InGa2Sb3 [Cm, no. 8] by MACE-MPA-0+D3(BJ) (machine-learned potential) -> mean atomic volume 30.6 Å3/atom
PbGeCTe [R3m, no. 160] by rev-vdW-DF2 -> mean atomic volume 21.7 Å3/atom
rhombohedral LiNbO3 [R3c, no. 161] by PBEsol -> mean atomic volume 10.5 Å3/atom; vs experimental value: volume 10.62 Å³/atom (diffraction)
Li2GeSeS2 [Cc, no. 9] by PBE -> mean atomic volume 22.0 Å3/atom
WCu [P4/nmm, no. 129] by PBE -> mean atomic volume 14.4 Å3/atom
NbVN2 [P-6] by PET-MAD-S 1.6 (machine-learned potential) -> mean atomic volume 10.5 Å3/atom
MoW3Pt6Au6 [I4mm, no. 107] by MACE-MPA-0 (machine-learned potential) -> mean atomic volume 16.7 Å3/atom
Sn5Si2Ge [I-42m] by PET-MAD-S 1.6 (machine-learned potential) -> mean atomic volume 29.6 Å3/atom
Pb2TeS [P4/mmm, no. 123] by MACE-MPA-0 (machine-learned potential) -> mean atomic volume 31.8 Å3/atom
Sn7Ge [P-43m, no. 215] by LDA -> mean atomic volume 32.3 Å3/atom
BaSrZrTiO6 [F-43m, no. 216] by PBE -> mean atomic volume 13.8 Å3/atom
ReMoP2I2 [Pmc21] by rev-vdW-DF2 -> mean atomic volume 22.1 Å3/atom
In2Si2O7 [C2/m] by MACE-MPA-0 (machine-learned potential) -> mean atomic volume 12.4 Å3/atom; vs experimental value: volume 11.89 Å³/atom (300 K, diffraction)
gamma-TiAl [P4/mmm] by EAM (force field) -> mean atomic volume 16.7 Å3/atom
chalcopyrite CuInSe2 [I-42d, no. 122] by PBE -> mean atomic volume 25.5 Å3/atom; vs experimental value: volume 24.24 Å³/atom (diffraction)
cubic GaP by PET-OMAD-S (machine-learned potential) -> mean atomic volume 20.1 Å3/atom; vs experimental value: volume 20.24 Å³/atom (diffraction)
Y3Sc3FeP2 [Amm2, no. 38] by LAK -> mean atomic volume 21.8 Å3/atom
Cr3Si-type Nb3Al by r²SCAN+rVV10 -> mean atomic volume 17.3 Å3/atom
Sn6Ge8SiC5 [Pm, no. 6] by PBEsol -> mean atomic volume 19.9 Å3/atom
MgCd2Zn3O6 [P31m, no. 157] by SevenNet-0 (machine-learned potential) -> mean atomic volume 13.8 Å3/atom
Pb2SeS [P4/mmm, no. 123] by SevenNet-0 (machine-learned potential) -> mean atomic volume 28.6 Å3/atom
NbWHfTiO8 [Pm, no. 6] by MACE-MPA-0 (machine-learned potential) -> mean atomic volume 12.1 Å3/atom
Al4In2P3As3 [Cm] by PET-OMat-S (machine-learned potential) -> mean atomic volume 23.9 Å3/atom
TaVNb2O10 [Cm, no. 8] by r2SCAN -> mean atomic volume 13.3 Å3/atom
Na2ZnHgAs2 [P-4m2, no. 115] by PBE -> mean atomic volume 22.9 Å3/atom
TaVO5 [Pmc21, no. 26] by PET-OMat-S (machine-learned potential) -> mean atomic volume 12.4 Å3/atom; vs experimental value: TaVO5 (Pnma): volume 16.19 Å³/atom (diffraction)
AlN [Fm-3m] by PBEsol -> mean atomic volume 8.3 Å3/atom; vs experimental value: AlN (P63mc): volume 10.43 Å³/atom (diffraction)
ScAlO3 perovskite [Pnma, no. 62] by PBEsol -> mean atomic volume 9.3 Å3/atom; vs experimental value: volume 9.30 Å³/atom (293 K, diffraction)
SrAlSi [P-6m2] by r2SCAN -> mean atomic volume 24.9 Å3/atom
Sr2MgB2S6 [C2/m, no. 12] by PET-OMAD-S+D3(BJ) (machine-learned potential) -> mean atomic volume 19.7 Å3/atom
W3MoSe4TeS3 [Pm] by PET-OMat-S+D3(BJ) (machine-learned potential) -> mean atomic volume 19.6 Å3/atom
Pb2HfZrO6 [P4mm, no. 99] by PBEsol -> mean atomic volume 14.2 Å3/atom